{"compound": "Li3AsSe4", "space_group": "P-43m", "method": "BEEF-vdW", "shear modulus (Hill average) [GPa]": 14.13, "Young's modulus (Hill average) [GPa]": 36.03, "elastic constant C11 [GPa]": 39.20, "elastic constant C12 [GPa]": 20.50, "elastic constant C44 [GPa]": 18.63, "Poisson's ratio (Hill average)": 0.275}
{"compound": "trigonal ZrSi3CGe3", "space_group": "P3m1, #156", "method": "GFN1-xTB (tight binding)", "shear modulus (Hill average) [GPa]": 28.93, "Young's modulus (Hill average) [GPa]": 78.19, "elastic constant C11 [GPa]": 144.6, "elastic constant C12 [GPa]": 69.43, "elastic constant C13 [GPa]": 47.47}
{"compound": "tetragonal CdAg4Sc5", "space_group": "P4/mmm, #123", "method": "PBEsol", "shear modulus (Hill average) [GPa]": 34.75, "Young's modulus (Hill average) [GPa]": 92.11, "elastic constant C11 [GPa]": 117.5, "elastic constant C12 [GPa]": 72.17, "elastic constant C13 [GPa]": 76.31, "elastic constant C33 [GPa]": 106.2}
{"compound": "In2GaBAs4", "space_group": "I-42m", "method": "r2SCAN", "shear modulus (Hill average) [GPa]": 42.83, "Young's modulus (Hill average) [GPa]": 107.5, "elastic constant C11 [GPa]": 110.1, "elastic constant C12 [GPa]": 50.79, "elastic constant C13 [GPa]": 53.72}
{"compound": "BaYPdNiO5", "space_group": "P4mm", "method": "PET-OMat-S (machine-learned potential)", "shear modulus (Hill average) [GPa]": 47.35, "Young's modulus (Hill average) [GPa]": 125.7, "elastic constant C11 [GPa]": 240.9, "elastic constant C12 [GPa]": 131.3, "elastic constant C13 [GPa]": 64.81, "elastic constant C33 [GPa]": 148.2}
{"compound": "orthorhombic Al2Ga3P4Sb", "space_group": "Imm2, #44", "method": "PBEsol", "shear modulus (Hill average) [GPa]": 43.95, "Young's modulus (Hill average) [GPa]": 110.8, "Poisson's ratio (Hill average)": 0.261, "Vickers hardness (empirical estimate) [GPa]": 6.637, "longitudinal speed of sound in a polycrystal [km/s]": 5.917}
{"compound": "Y4SeS4", "space_group": "C2/m", "method": "PET-MAD-S 1.6 (machine-learned potential)", "shear modulus (Hill average) [GPa]": 34.89, "Young's modulus (Hill average) [GPa]": 87.30, "Poisson's ratio (Hill average)": 0.251, "longitudinal speed of sound in a polycrystal [km/s]": 4.973, "transverse speed of sound in a polycrystal [km/s]": 2.868, "elastic Debye temperature [K]": 326.5}
{"compound": "CsMg2I5", "space_group": "C2", "method": "r2SCAN", "shear modulus (Hill average) [GPa]": 3.18, "Young's modulus (Hill average) [GPa]": 8.27, "Poisson's ratio (Hill average)": 0.301, "longitudinal speed of sound in a polycrystal [km/s]": 1.737, "transverse speed of sound in a polycrystal [km/s]": 0.927}
{"compound": "tetragonal AuZrMg", "space_group": "P4/nmm, #129", "method": "PET-OMat-S (machine-learned potential)", "shear modulus (Hill average) [GPa]": 30.00, "Young's modulus (Hill average) [GPa]": 78.01, "elastic constant C11 [GPa]": 109.7, "elastic constant C12 [GPa]": 45.33, "elastic constant C13 [GPa]": 57.65, "elastic constant C33 [GPa]": 64.82}
{"compound": "tetragonal Al4AsSb3", "space_group": "I-42m, #121", "method": "PBEsol", "shear modulus (Hill average) [GPa]": 31.14, "Young's modulus (Hill average) [GPa]": 79.25, "elastic constant C11 [GPa]": 86.84, "elastic constant C12 [GPa]": 43.67, "elastic constant C13 [GPa]": 43.82}
{"compound": "tetragonal WLi4O5", "space_group": "I4, #79", "method": "r2SCAN", "shear modulus (Hill average) [GPa]": 62.64, "Young's modulus (Hill average) [GPa]": 147.7, "elastic constant C11 [GPa]": 126.5, "elastic constant C12 [GPa]": 33.61, "elastic constant C13 [GPa]": 60.84, "elastic constant C33 [GPa]": 133.5}
{"compound": "orthorhombic In2NiCu3Au2", "space_group": "Amm2, #38", "method": "MACE-MPA-0 (machine-learned potential)", "shear modulus (Hill average) [GPa]": 26.21, "Young's modulus (Hill average) [GPa]": 72.73, "Poisson's ratio (Hill average)": 0.388, "longitudinal speed of sound in a polycrystal [km/s]": 3.538, "transverse speed of sound in a polycrystal [km/s]": 1.516, "elastic Debye temperature [K]": 202.9}
{"compound": "tetragonal YGeTaO6", "space_group": "P42nm, #102", "method": "SevenNet-0 (machine-learned potential)", "shear modulus (Hill average) [GPa]": 79.00, "Young's modulus (Hill average) [GPa]": 206.7, "elastic constant C11 [GPa]": 235.3, "elastic constant C12 [GPa]": 146.5, "elastic constant C13 [GPa]": 121.9, "elastic constant C33 [GPa]": 385.6}
{"compound": "CdZn2Se2Te", "space_group": "P3m1", "method": "SevenNet-l3i5 (machine-learned potential)", "shear modulus (Hill average) [GPa]": 17.79, "Young's modulus (Hill average) [GPa]": 47.43, "elastic constant C11 [GPa]": 72.88, "elastic constant C12 [GPa]": 33.59, "elastic constant C13 [GPa]": 31.63, "elastic constant C33 [GPa]": 88.17}
{"compound": "tetragonal Cu3Pd5", "space_group": "I4mm, #107", "method": "PET-MAD-S 1.6 (machine-learned potential)", "shear modulus (Hill average) [GPa]": 55.74, "Young's modulus (Hill average) [GPa]": 149.7, "elastic constant C11 [GPa]": 212.6, "elastic constant C12 [GPa]": 126.7, "elastic constant C13 [GPa]": 139.4, "elastic constant C33 [GPa]": 189.6}
{"compound": "tetragonal Ni2CuPt12", "space_group": "I4/m, #87", "method": "EAM (force field)", "shear modulus (Hill average) [GPa]": 73.00, "Young's modulus (Hill average) [GPa]": 201.1, "elastic constant C11 [GPa]": 354.7, "elastic constant C12 [GPa]": 223.4, "elastic constant C13 [GPa]": 241.9, "elastic constant C33 [GPa]": 342.2}
{"compound": "CrCo3", "space_group": "Pmmm", "method": "r2SCAN", "remark": "doubtful", "shear modulus (Hill average) [GPa]": 94.48, "Young's modulus (Hill average) [GPa]": 246.5, "Poisson's ratio (Hill average)": 0.305, "longitudinal speed of sound in a polycrystal [km/s]": 6.213, "transverse speed of sound in a polycrystal [km/s]": 3.293, "elastic Debye temperature [K]": 494.1}
{"compound": "tetragonal MoGd2O6", "space_group": "I-42m, #121", "method": "PET-OMat-S (machine-learned potential)", "shear modulus (Hill average) [GPa]": 40.13, "Young's modulus (Hill average) [GPa]": 107.7, "elastic constant C11 [GPa]": 145.1, "elastic constant C12 [GPa]": 95.74, "elastic constant C13 [GPa]": 87.53, "elastic constant C33 [GPa]": 196.0}
{"compound": "Ti6Al2O", "space_group": "Fm-3m", "method": "SevenNet-0 (machine-learned potential)", "shear modulus (Hill average) [GPa]": 33.26, "Young's modulus (Hill average) [GPa]": 93.10, "elastic constant C11 [GPa]": 183.8, "elastic constant C12 [GPa]": 140.1, "elastic constant C44 [GPa]": 44.11, "Poisson's ratio (Hill average)": 0.400}
{"compound": "orthorhombic Zn3IrTa4", "space_group": "Pmmm, #47", "method": "PET-MAD-S 1.6 (machine-learned potential)", "shear modulus (Hill average) [GPa]": 57.60, "Young's modulus (Hill average) [GPa]": 156.1, "Poisson's ratio (Hill average)": 0.354, "longitudinal speed of sound in a polycrystal [km/s]": 4.175, "transverse speed of sound in a polycrystal [km/s]": 1.982, "elastic Debye temperature [K]": 264.9}
{"compound": "orthorhombic PbHgBeSe4", "space_group": "Aem2, #39", "method": "MACE-MPA-0 (machine-learned potential)", "shear modulus (Hill average) [GPa]": 8.81, "Young's modulus (Hill average) [GPa]": 23.10, "highest zone-centre vibration of the computed cell [cm⁻¹]": 514.4, "energy relative to the I-4 order [meV/atom]": 26.66, "Poisson's ratio (Hill average)": 0.311, "longitudinal speed of sound in a polycrystal [km/s]": 2.287}
{"compound": "orthorhombic SnBa2O4", "space_group": "Fddd, #70", "method": "rigid-ion Morse (force field)", "shear modulus (Hill average) [GPa]": 10.83, "Young's modulus (Hill average) [GPa]": 30.16, "Poisson's ratio (Hill average)": 0.393, "longitudinal speed of sound in a polycrystal [km/s]": 3.429, "transverse speed of sound in a polycrystal [km/s]": 1.442, "elastic Debye temperature [K]": 176.5}
{"compound": "9R-ZnS", "space_group": "R3m", "method": "Stillinger-Weber (force field)", "shear modulus (Hill average) [GPa]": 22.20, "Young's modulus (Hill average) [GPa]": 60.94, "elastic constant C11 [GPa]": 110.8, "elastic constant C12 [GPa]": 64.83, "elastic constant C13 [GPa]": 63.17, "elastic constant C33 [GPa]": 111.5, "experiment": "ZnS (cubic, F-43m): shear modulus = 33 GPa (polycrystal, 293 K); ZnS (phase not stated): Young's modulus = 75 GPa (single crystal)"}
{"compound": "orthorhombic Cd2Cu2SSe3", "space_group": "Cmmm, #65", "method": "PET-MAD-S 1.6 (machine-learned potential)", "shear modulus (Hill average) [GPa]": 28.27, "Young's modulus (Hill average) [GPa]": 75.90, "Poisson's ratio (Hill average)": 0.342, "longitudinal speed of sound in a polycrystal [km/s]": 4.226, "transverse speed of sound in a polycrystal [km/s]": 2.070, "elastic Debye temperature [K]": 257.0}
{"compound": "Fe4IrPdSi2", "space_group": "P-4m2", "method": "PET-OMat-S (machine-learned potential)", "shear modulus (Hill average) [GPa]": 57.95, "Young's modulus (Hill average) [GPa]": 157.6, "elastic constant C11 [GPa]": 284.4, "elastic constant C12 [GPa]": 115.2, "elastic constant C13 [GPa]": 165.2, "elastic constant C33 [GPa]": 229.8}
{"compound": "rhombohedral Al2Co5", "space_group": "R-3m, #166", "method": "SevenNet-0 (machine-learned potential)", "shear modulus (Hill average) [GPa]": 54.52, "Young's modulus (Hill average) [GPa]": 151.0, "elastic constant C11 [GPa]": 370.2, "elastic constant C12 [GPa]": 160.9, "elastic constant C13 [GPa]": 117.1, "elastic constant C33 [GPa]": 428.3}
{"compound": "orthorhombic NbTa2C3", "space_group": "Cmmm, #65", "method": "PET-OMat-S (machine-learned potential)", "shear modulus (Hill average) [GPa]": 174.0, "Young's modulus (Hill average) [GPa]": 439.1, "highest zone-centre vibration of the computed cell [cm⁻¹]": 606.4, "energy relative to the Cmcm order [meV/atom]": 0.895, "Poisson's ratio (Hill average)": 0.262, "longitudinal speed of sound in a polycrystal [km/s]": 6.695}
{"compound": "tetragonal Al7Ni", "space_group": "I4/mmm, #139", "method": "r2SCAN", "shear modulus (Hill average) [GPa]": 63.23, "Young's modulus (Hill average) [GPa]": 158.6, "elastic constant C11 [GPa]": 169.3, "elastic constant C12 [GPa]": 92.63, "elastic constant C13 [GPa]": 60.79, "elastic constant C33 [GPa]": 202.3}
{"compound": "tetragonal ZrSiO4", "space_group": "I41/amd, #141", "method": "SevenNet-0 (machine-learned potential)", "shear modulus (Hill average) [GPa]": 90.50, "Young's modulus (Hill average) [GPa]": 236.3, "elastic constant C11 [GPa]": 368.3, "elastic constant C12 [GPa]": 65.08, "elastic constant C13 [GPa]": 136.4, "elastic constant C33 [GPa]": 434.9, "experiment": "shear modulus = 109 GPa (zircon, single crystal, 298 K, isotropic average, nonmetamict), Young's modulus = 195 GPa (zircon, ceramic, 298 K, monolithic, average of four samples, flexure load-deflection), C11 = 431.4 GPa (zircon, 293 K, resonant ultrasound spectroscopy), C12 = 70.3 GPa (ultrasonic pulse superposition and phase comparison), C13 = 154.2 GPa (zircon, single crystal, set ii of three), C33 = 490.8 GPa (single crystal, 295 K, adiabatic)"}
{"compound": "rhombohedral FeMnLu3Sb3O14", "space_group": "R-3m, #166", "method": "PET-OMat-S (machine-learned potential)", "remark": "not the ground state", "shear modulus (Hill average) [GPa]": 89.37, "Young's modulus (Hill average) [GPa]": 226.2, "elastic constant C11 [GPa]": 280.6, "elastic constant C12 [GPa]": 99.72, "elastic constant C13 [GPa]": 110.5, "elastic constant C33 [GPa]": 247.7}
{"compound": "cubic Co6Ti2B", "space_group": "Fm-3m, #225", "method": "MACE-MPA-0 (machine-learned potential)", "shear modulus (Hill average) [GPa]": 79.34, "Young's modulus (Hill average) [GPa]": 207.7, "elastic constant C11 [GPa]": 268.0, "elastic constant C12 [GPa]": 137.4, "elastic constant C44 [GPa]": 90.40, "Poisson's ratio (Hill average)": 0.309}
{"compound": "orthorhombic Ga2InNAs2", "space_group": "Imm2, #44", "method": "MACE-MPA-0 (machine-learned potential)", "shear modulus (Hill average) [GPa]": 27.92, "Young's modulus (Hill average) [GPa]": 74.23, "Poisson's ratio (Hill average)": 0.329, "Vickers hardness (empirical estimate) [GPa]": 4.216, "longitudinal speed of sound in a polycrystal [km/s]": 4.422, "transverse speed of sound in a polycrystal [km/s]": 2.230}